Ba7ZnBi2O2 [I4/mmm]
functional: r²SCAN+rVV10
cell volume per atom: 34.7 Å³ per atom

ThCr2Si2-type Co2PrSi2 [I4/mmm, #139]
functional: r²SCAN
cell volume per atom: 15.7 Å³ per atom

WIrPt [Imm2]
functional: r²SCAN
cell volume per atom: 14.9 Å³ per atom

NaBH4 [P42/nmc]
functional: r²SCAN
cell volume per atom: 8.9 Å³ per atom

RbK3(O2)3 [R-3c]
functional: r²SCAN
cell volume per atom: 19.9 Å³ per atom

AgCa2Rh5Si2 [P4/mbm, #127]
functional: r²SCAN
cell volume per atom: 16.4 Å³ per atom

GaMgPt [P-62m, #189]
functional: r²SCAN
cell volume per atom: 16.8 Å³ per atom

Rb2KHoF6 [Fm-3m]
functional: r²SCAN
cell volume per atom: 20.1 Å³ per atom

FeNi2 [C2/m, #12]
functional: r²SCAN
cell volume per atom: 11.0 Å³ per atom

Mn2Si3Y [Cmcm, #63]
functional: r²SCAN
cell volume per atom: 15.1 Å³ per atom

In2Ni2Zn [Immm, #71]
functional: r²SCAN
cell volume per atom: 15.7 Å³ per atom

Cr3RuRh6 [P21/m]
functional: r²SCAN
cell volume per atom: 13.5 Å³ per atom

MnMoPt2 [P4/mmm, #123]
functional: r²SCAN
cell volume per atom: 14.9 Å³ per atom

V6Mo5Al [Immm]
functional: r²SCAN
cell volume per atom: 14.3 Å³ per atom

Te3Y2 [R-3, #148]
functional: r²SCAN+rVV10
cell volume per atom: 35.5 Å³ per atom

AgBa2Bi [P4/mmm, #123]
functional: r²SCAN+rVV10
cell volume per atom: 36.5 Å³ per atom

B2OsTm [Pnma, #62]
functional: r²SCAN
cell volume per atom: 12.1 Å³ per atom

InMg5Pd6 [Immm, #71]
functional: r²SCAN
cell volume per atom: 16.0 Å³ per atom

AlAs3NaSr2 [C2/m, #12]
functional: r²SCAN+rVV10
cell volume per atom: 25.6 Å³ per atom

Cl2Co2O3Te [P2_1/m, #11]
functional: r²SCAN+U+rVV10
cell volume per atom: 16.5 Å³ per atom

Au2Ba8PdPt [P2/m, #10]
functional: r²SCAN
cell volume per atom: 46.7 Å³ per atom

Ga2NbRu3 [P4/mmm, #123]
functional: r²SCAN
cell volume per atom: 14.3 Å³ per atom

MnO4Zr [P2/c, #13]
functional: r²SCAN+U
cell volume per atom: 10.3 Å³ per atom

InRhBr6 [C2]
functional: r²SCAN+rVV10
cell volume per atom: 28.4 Å³ per atom

AuCaGa3 [Cmcm, #63]
functional: r²SCAN
cell volume per atom: 19.8 Å³ per atom

Pt12AgSb3 [P4/mmm]
functional: r²SCAN
cell volume per atom: 16.4 Å³ per atom

Ga3Ru3Sc2 [Pmmm, #47]
functional: r²SCAN
cell volume per atom: 15.3 Å³ per atom

C6H4Br2ClN [P2_1/c, #14]
functional: r²SCAN+rVV10
cell volume per atom: 13.5 Å³ per atom
experiment: volume = 14.33 Å³/atom (296 K, diffraction)

AlSe4Y5 [I4/m, #87]
functional: r²SCAN
cell volume per atom: 24.8 Å³ per atom

Cl8Cu2PdTl [P-1, #2]
functional: r²SCAN+rVV10
cell volume per atom: 23.8 Å³ per atom

CsNd2CuS4 [Cmcm]
functional: r²SCAN+rVV10
cell volume per atom: 25.7 Å³ per atom

Ca3Sb3Tm [Cc, #9]
functional: r²SCAN+rVV10
cell volume per atom: 28.9 Å³ per atom